DFT results

At the BEEF-vdW level, β-krypton difluoride (at 1.5 GPa) (remark: without LO-TO splitting) shows a highest optical phonon frequency at Γ of 505 cm⁻¹.
According to PET-OMat-S+D3(BJ) (machine-learned potential), orthorhombic lutetium(III) sulfide (Lu$_{2}$S$_{3}$) (Pnma, #62) (remark: without LO-TO splitting) has a highest optical phonon frequency at Γ of 357 cm⁻¹. Experimentally, Lu2S3 (R-3c) has a highest zone-centre phonon of 312 cm⁻¹ (doped, highest Raman peak).
According to DFT-r2SCAN, Cd4Zn3S6Se (R3m) (-0.5% biaxial strain in the (0001) plane) (remark: without LO-TO splitting) has a highest optical phonon frequency at Γ of 336 cm⁻¹.
According to HISS, orthorhombic YRuCu (Imma, #74) (remark: without LO-TO splitting) has a highest optical phonon frequency at Γ of 253 cm⁻¹.
According to DFT-PBEsol, trigonal W$_{2}$TiSiC$_{4}$ (P3m1, #156) (+1% (0001) biaxial strain) (remark: without LO-TO splitting) has a highest optical phonon frequency at Γ of 721 cm⁻¹.
According to DFT-r2SCAN, orthorhombic RbAgH$_{2}$Br$_{4}$ (I222, #23) (remark: without LO-TO splitting) has a highest optical phonon frequency at Γ of 822 cm⁻¹.
At the DFT-PBEsol level, monoclinic Sr$_{6}$S$_{5}$Te (C2/m, #12) (remark: without LO-TO splitting) shows a highest optical phonon frequency at Γ of 243 cm⁻¹.
At the DFT-HSE06 level, triclinic ScPOTeSe$_{2}$ (P1, #1) (remark: without LO-TO splitting) shows a highest optical phonon frequency at Γ of 960 cm⁻¹.
At the DFT-r2SCAN level, tetragonal CdHgZn$_{2}$Te$_{4}$ (P$\bar{4}$m2, #115) (remark: without LO-TO splitting) shows a highest optical phonon frequency at Γ of 184 cm⁻¹.
According to DFT-HSE06, orthorhombic CaLaIrCu (Amm2, #38) (remark: without LO-TO splitting) has a highest optical phonon frequency at Γ of 184 cm⁻¹.
At the DFT-r2SCAN level, rhombohedral LiLa$_{2}$FeO$_{6}$ (R$\bar{3}$, #148) (remark: not the ground state; without LO-TO splitting) shows a highest optical phonon frequency at Γ of 701 cm⁻¹.
At the PET-OMat-S (machine-learned potential) level, AlAsO4 (P3121) (remark: without LO-TO splitting) shows a highest optical phonon frequency at Γ of 988 cm⁻¹.
According to r2SCAN+D3(BJ), ScAuTe3 (Cmc21) (remark: without LO-TO splitting) has a highest optical phonon frequency at Γ of 234 cm⁻¹.
According to PET-MAD-S 1.6 (machine-learned potential), hexagonal ZrAuZn$_{4}$ (P6/mmm, #191) (+0.8% (11$\bar{2}$0) biaxial strain) (remark: without LO-TO splitting) has a highest optical phonon frequency at Γ of 231 cm⁻¹.
At the PET-OMat-S (machine-learned potential) level, orthorhombic Al$_{4}$AsSb$_{3}$ (Pmm2, #25) (remark: without LO-TO splitting) shows a highest optical phonon frequency at Γ of 340 cm⁻¹.
At the DFT-PBEsol level, trigonal Cd$_{2}$Mg$_{2}$SeTe$_{3}$ (P3m1, #156) ([1$\bar{1}$00], [11$\bar{2}$0] shear strain component = +4.5%) (remark: without LO-TO splitting) shows a highest optical phonon frequency at Γ of 269 cm⁻¹.
According to DFT-r2SCAN, orthorhombic KNa$_{2}$P (Pmmn, #59) (-0.75% (001) biaxial strain) (remark: without LO-TO splitting) has a highest optical phonon frequency at Γ of 240 cm⁻¹.
At the DFT-PBEsol level, cubic Ca$_{2}$AuSb (Fm$\bar{3}$m, #225) (remark: without LO-TO splitting) shows a highest optical phonon frequency at Γ of 182 cm⁻¹.
According to DFT-r2SCAN, Cs2SnCl3Br (I4mm) (remark: without LO-TO splitting) has a highest optical phonon frequency at Γ of 169 cm⁻¹.
At the DFT-r2SCAN level, monoclinic Ba$_{4}$AsSe$_{2}$Cl (P2/m, #10) (remark: without LO-TO splitting) shows a highest optical phonon frequency at Γ of 147 cm⁻¹.
According to DFT-r2SCAN, zinc-blende BP (F-43m) (-1.2% uniaxial strain along [001]) (remark: without LO-TO splitting) has a highest optical phonon frequency at Γ of 827 cm⁻¹. Experiment gives unstrained BP (zinc blende, F-43m) a highest zone-centre phonon of 794 cm⁻¹ (300 K, Raman scattering).
At the DFT-r2SCAN level, rhombohedral CsSr$_{2}$O$_{6}$I (R$\bar{3}$, #148) (remark: without LO-TO splitting) shows a highest optical phonon frequency at Γ of 716 cm⁻¹.
At the AM05 level, K2PbHfTe4 (P2/m) (remark: without LO-TO splitting) shows a highest optical phonon frequency at Γ of 146 cm⁻¹.
According to DFT-r2SCAN, orthorhombic TiRh$_{5}$ (Cmmm, #65) (remark: without LO-TO splitting) has a highest optical phonon frequency at Γ of 257 cm⁻¹.
At the DFT-PBEsol level, tetragonal LaIr$_{2}$B$_{2}$N (I4/mmm, #139) (+1.6% axial strain in the [001] direction) (remark: without LO-TO splitting) shows a highest optical phonon frequency at Γ of 1068 cm⁻¹.
According to DFT (LDA), orthorhombic Sc$_{3}$As$_{2}$S (Immm, #71) (remark: without LO-TO splitting) has a highest optical phonon frequency at Γ of 304 cm⁻¹.
At the GAM level, L12 Pt$_{3}$Cd ((001) biaxial strain, ε$_{∥}$ = +1.6%, ε$_{⊥}$ = 0) (remark: without LO-TO splitting) shows a highest optical phonon frequency at Γ of 178 cm⁻¹.
According to MACE-MPA-0 (machine-learned potential), orthorhombic Hf$_{2}$ZrN (Cmmm, #65) (remark: without LO-TO splitting) has a highest optical phonon frequency at Γ of 401 cm⁻¹.
At the DFT-r2SCAN level, cubic Ti$_{3}$Sn (Pm$\bar{3}$m, #221) (-1.6% (001) biaxial strain) (remark: without LO-TO splitting) shows a highest optical phonon frequency at Γ of 263 cm⁻¹.
According to SevenNet-0 (machine-learned potential), tetragonal Pb$_{3}$In$_{2}$O$_{5}$Se (P4/mmm, #123) (remark: without LO-TO splitting) has a highest optical phonon frequency at Γ of 606 cm⁻¹.
According to SevenNet-l3i5 (machine-learned potential), tetragonal LaTiRh$_{2}$Zn (I$\bar{4}$m2, #119) (in the LaTiPt$_{2}$Zn lattice) (remark: without LO-TO splitting) has a highest optical phonon frequency at Γ of 197 cm⁻¹.
According to DFT-HSE06, rhombohedral BaCu$_{2}$Al (R$\bar{3}$m, #166) (remark: without LO-TO splitting) has a highest optical phonon frequency at Γ of 291 cm⁻¹.